DFT results

RbPO3 in R3m | an optimally tuned hybrid with spin-orbit coupling | calculated energy gap: 8.0 eV
TiReO₄ in I4₁md | HSE06 | calculated energy gap: 0.0 eV
delafossite AgScO2 in R-3m | HSE06 | calculated energy gap: 3.5 eV; vs measured: optical gap = 3.8 eV (powder, diffuse reflectance)
Sn2ClF3 in P213 | an optimally tuned hybrid with spin-orbit coupling | calculated energy gap: 5.6 eV
CaRuSiSe₅ in P1 | r²SCAN | calculated energy gap: 0.0 eV
Ba2SnGeO6 in P-3m1 | r²SCAN | calculated energy gap: 3.8 eV
PtO(NO3)2 in I-4 | r2SCAN+rVV10 | calculated energy gap: 2.1 eV
LiNbMoB₆ in P6̄m2 | HSE06 | calculated energy gap: 0.0 eV
WMoN4 in F-43m | r²SCAN | calculated energy gap: 0.7 eV
BaTa2Se2S2 in Pmm2 | HSE06 with spin-orbit coupling | calculated energy gap: 0.7 eV
Ti₉Mn₉Al₂ in P4₂/m | GGA-PBEsol | calculated energy gap: 0.0 eV
Ba4Lu2O4(O2)3 in C2/m | r²SCAN | calculated energy gap: 2.6 eV